Calculated properties

Compound & Space group & System & Method & Average volume per atom [Å3/atom] & lab value \\
\hline
Zr$_3$HfO$_8$ & C222, No. 21 & - & DFT-PBEsol & 14.1 & - \\
tungsten phosphide (WP) & P$\bar{6}$m2, No. 187 & +2% uniaxial strain along [11-20] & SevenNet-l3i5 (machine-learned potential) & 14.6 & unstrained WP (Pnma): volume 14.39 Å³/atom (diffraction) \\
Al$_2$AsSb & P$\bar{4}$m2, No. 115 & - & MACE-MPA-0 (machine-learned potential) & 26.4 & - \\
TaTiSi$_2$ & Immm, No. 71 & - & DFT-PBEsol & 14.8 & - \\
Cs$_4$F$_2$ICl & P4/mbm, No. 127 & - & SevenNet-l3i5 (machine-learned potential) & 38.9 & - \\
AlGaCu$_2$O$_4$ & P2/m, No. 10 & - & PBE+D3 & 10.7 & - \\
AuTe2I & Pmma & -3% biaxial strain in the (001) plane & SevenNet-l3i5 (machine-learned potential) & 32.0 & unstrained AuTe2I (Pmma): volume 30.24 Å³/atom (diffraction) \\
pyrite-type palladium diselenide & - & -1% uniaxial strain along [111] & DFT-PBEsol & 19.4 & unstrained PdSe2 (Pbca): volume 21.20 Å³/atom (diffraction) \\